Computed values

r2SCAN+SOC predicts that triclinic ordered Zn1.5Cd0.5AlPN4 [#1] has a calculated lowest direct band-gap energy E_dir of 2.632 eV. HSE06 predicts that monoclinic Mg4CdZnO6 [#12] has a calculated lowest direct band-gap energy E_dir of 4.242 eV. r2SCAN predicts that rhombohedral Y6WO12 [#148] (+2.4% uniaxial strain along [0001], other dimensions held) has a calculated lowest direct band-gap energy E_dir of 3.608 eV. LDA gives RbIrSe2 [R-3m] (on the lattice of KIrSe2) a calculated lowest direct band-gap energy E_dir of 1.070 eV. mTASK gives SrCu2O2 [I41/amd] (+1.6% uniaxial strain along [110]) (remark: doubtful: the run may have ended in a false, metastable or unconverged electronic or spin state) a calculated lowest direct band-gap energy E_dir of 2.333 eV. When SrCu2O2 (I41/amd) is measured, the band gap is 3.2 eV (p-type). WC predicts that tetragonal CaMgSe2 [#123] (-0.5% biaxial strain in the (100) plane) has a calculated lowest direct band-gap energy E_dir of 1.351 eV. B3LYP gives trigonal ordered CdBeS0.5Se1.5 [#156] a calculated lowest direct band-gap energy E_dir of 2.475 eV. HSE06 predicts that ScInAl2N4 [R-3m] (at 10 GPa) has a calculated lowest direct band-gap energy E_dir of 3.634 eV. r2SCAN+D3(BJ) predicts that rhombohedral ScAs3Se6 [#160] has a calculated lowest direct band-gap energy E_dir of 0.869 eV. GW (G₀W₀@r2SCAN) gives orthorhombic indium vanadate (+2.25% shear strain between [010] and [001]) a calculated lowest direct band-gap energy E_dir of 5.480 eV. B1WC gives cubic ZrNH [#216] a calculated lowest direct band-gap energy E_dir of 2.871 eV. TASK gives tetragonal BaNbNO2 [#99] (on the lattice of SrNbNO2) a calculated lowest direct band-gap energy E_dir of 2.932 eV. SCAN+rVV10 predicts that rhombohedral In5Ga2P5As2 [#160] has a calculated lowest direct band-gap energy E_dir of 0.356 eV. r2SCAN+D3(BJ) gives β-As2Te3 [R-3m] (-4.5% uniaxial strain along [0001], other dimensions held) (remark: doubtful: the gap is so narrow that the bands may be crossed or inverted) a calculated lowest direct band-gap energy E_dir of 0.075 eV. Measurements on unstrained As2Te3 (monoclinic, C2/m) find a band gap of 1.0 eV (0 K). HSE06 predicts that trigonal BaPbBO3Br [#143] (+2.4% biaxial strain in the (0001) plane) has a calculated lowest direct band-gap energy E_dir of 5.218 eV. HSE06 gives MgHgO2 [R-3m] a calculated lowest direct band-gap energy E_dir of 3.757 eV, a hole eff. mass (directional harmonic avg.) of 1.300 m₀, an arithmetic mean of the Voigt and Reuss shear moduli of 30.66 GPa, a modulus of elasticity (Hill average) of 83.65 GPa, a c11 of 147.3 GPa and a c12 of 46.56 GPa. GW (G₀W₀@r2SCAN) gives rhombohedral ordered Cd0.5Hg0.25Zn0.25S [#160] (+3% uniaxial strain along [1-100]) a calculated lowest direct band-gap energy E_dir of 1.405 eV. HSE06 predicts that orthorhombic Cu2SiS3 [#36] (+2% uniaxial strain along [100]) has a calculated lowest direct band-gap energy E_dir of 2.789 eV, a ΔE vs. the undeformed cell of 2.111 meV/atom and an applied uniaxial stress (σ > 0 for tension) of 1.885 GPa. In the lab, unstrained Cu2SiS3 (Cc) shows a band gap of 2.56 eV (powder). GFN1-xTB (tight binding) predicts that tetragonal CSi9 [#82] has a calculated lowest direct band-gap energy E_dir of 1.042 eV. MS2 predicts that rhombohedral NaPS2 [#160] has a calculated lowest direct band-gap energy E_dir of 1.492 eV. HSE06 gives rhombohedral Mg2BeZnS4 [#160] (on the lattice of Mg2BeCdS4) a calculated lowest direct band-gap energy E_dir of 3.764 eV. HSE06 gives tetragonal CuBiOTe [#129] a calculated lowest direct band-gap energy E_dir of 0.776 eV. r2SCANh predicts that KZnAs [P63/mmc] has a calculated lowest direct band-gap energy E_dir of 1.369 eV. WC predicts that wurtzite Si0.5Ge0.5 [#186] (+3.6% shear strain between [11-20] and [0001]) has a calculated lowest direct band-gap energy E_dir of 0.311 eV. HSE06 gives tetragonal CZTS [#111] a calculated lowest direct band-gap energy E_dir of 1.170 eV. B3LYP predicts that trigonal cadmium sulphide [#152] (remark: doubtful: the cell's symmetry or starting geometry may have kept it from a lower structure) has a calculated lowest direct band-gap energy E_dir of 2.336 eV. When CdS (P63mc) is measured, the band gap is 2.4 eV (295 K). r2SCAN+D4 gives CaIrO3-type magnesium metasilicate (+2% uniaxial strain along [010], other dimensions held) a calculated lowest direct band-gap energy E_dir of 5.846 eV. When unstrained MgSiO3 (enstatite, Pbca) is measured, the band gap is 8.8 eV (300 K, normal-incidence specular reflectance). M08-HX predicts that rhombohedral LaBN2 [#166] (-0.75% biaxial strain in the (10-10) plane) has a calculated lowest direct band-gap energy E_dir of 6.570 eV. TPSSh predicts that tetragonal ordered In0.4Ga0.2Al0.4As [#119] has a calculated lowest direct band-gap energy E_dir of 1.231 eV. WC gives trigonal CaZn2As2 [#164] (-3% biaxial strain in the (0001) plane) a calculated lowest direct band-gap energy E_dir of 0.818 eV. evGW@r2SCAN gives BaGeAs2O8 [C2/m] (-2% biaxial strain in the (001) plane) a calculated lowest direct band-gap energy E_dir of 6.965 eV. HSE06 gives Na2CaCl4 [C2/m] a calculated lowest direct band-gap energy E_dir of 6.481 eV, an arithmetic mean of the Voigt and Reuss shear moduli of 6.73 GPa, a modulus of elasticity (Hill average) of 17.97 GPa, a Poisson's ratio from the Hill-averaged bulk and shear moduli of 0.335, a longitudinal wave velocity of the polycrystalline aggregate of 3.644 km s⁻¹ and a S-wave velocity of the polycrystalline material of 1.815 km s⁻¹.